Computed values

## tetragonal strontium orthostannate in P4₂/ncm, Ti substituting for Sn (Ti_Sn), 1 in 4
r2SCAN0 results
theoretical widest gap near the Fermi level: 6.092 eV
theoretical gap between filled and empty levels: 6.092 eV
expt.: undoped Sr2SnO4 (Cmce): optical gap 4.6 eV (roughly, at an unstated temperature, by optical absorption)

## monoclinic Cs₃RbCu₂As₂ in Pm
WC results
theoretical widest gap near the Fermi level: 0.806 eV
theoretical gap between filled and empty levels: 0.806 eV

## RbBS3 in P21/c
DFT-PBEsol results
theoretical widest gap near the Fermi level: 2.221 eV
theoretical gap between filled and empty levels: 2.221 eV

## rhombohedral Sr₄HfO₆ in R3̄c
DFT-PBEsol results
theoretical widest gap near the Fermi level: 3.768 eV
theoretical gap between filled and empty levels: 3.768 eV

## cubic Rb₂CaZnF₆ in Fm3̄m, S substituting for F (S_F), 1 in 24
DFT (r2SCAN) results
theoretical widest gap near the Fermi level: 4.772 eV
theoretical gap between filled and empty levels: 0.000 eV

## ZrMo2O8 in P-3m1
SCAN+rVV10 results
theoretical widest gap near the Fermi level: 3.555 eV
theoretical gap between filled and empty levels: 3.555 eV

## triclinic Sb₆S₂Se₄Te₃ in P1, neutral S vacancy (V_S) (site 1 of 2), 30-atom cell
r2SCAN+rVV10 results
theoretical widest gap near the Fermi level: 0.221 eV
theoretical gap between filled and empty levels: 0.221 eV

## MgCdZn6O8 in P3m1
r2SCAN0 results
theoretical widest gap near the Fermi level: 3.489 eV
theoretical gap between filled and empty levels: 3.489 eV

## orthorhombic ordered AlP₀.₄Sb₀.₆ in Imm2, neutral Sb vacancy (V_Sb) (site 2 of 2), 30-atom cell
hybrid DFT (HSE06) results
remark: doubtful: the run may have ended in a false, metastable or unconverged electronic or spin state
theoretical widest gap near the Fermi level: 0.631 eV
theoretical gap between filled and empty levels: 0.000 eV
net spin moment of the cell: 0.500 μB
largest spin moment on one atom: 0.088 μB

## monoclinic Y₂Sc₃GaN₆ in C2/m, Zr substituting for Sc (Zr_Sc) (site 1 of 2), 16.7% Zr
AM05 results
theoretical widest gap near the Fermi level: 0.321 eV
theoretical gap between filled and empty levels: 0.000 eV

## monoclinic Ag₂In₂S₃Se in C2, Ga substituting for In (Ga_In), 1 in 12
hybrid DFT (HSE06) results
theoretical widest gap near the Fermi level: 1.416 eV
theoretical gap between filled and empty levels: 1.416 eV

## tetragonal MgCdZn₂O₄ in I4̄2m
DFT-PBEsol results
theoretical widest gap near the Fermi level: 0.797 eV
theoretical gap between filled and empty levels: 0.797 eV

## cubic bismuth orthosilicate in I4̄3d
HISS results
theoretical widest gap near the Fermi level: 5.990 eV
theoretical gap between filled and empty levels: 5.990 eV
expt.: optical gap 4.35 eV (single crystal, transmission cut-off wavelength)

## monoclinic In₆Ga₂As₅Sb₃ in Cm, P substituting for Sb (P_Sb) (site 2 of 3), 1 in 6
hybrid DFT (HSE06) results
theoretical widest gap near the Fermi level: 0.306 eV
theoretical gap between filled and empty levels: 0.306 eV

## monoclinic HfZr₃Se₆Te₂ in Cm, Cl substituting for Se (Cl_Se) (site 4 of 6), 1 in 24
HSE06+D3(BJ) results
theoretical widest gap near the Fermi level: 0.331 eV
theoretical gap between filled and empty levels: 0.000 eV

## RbK2LaI6 in R3, neutral I vacancy (site 2 of 2), 30-atom cell
r2SCAN+D4 results
theoretical widest gap near the Fermi level: 3.277 eV
theoretical gap between filled and empty levels: 0.180 eV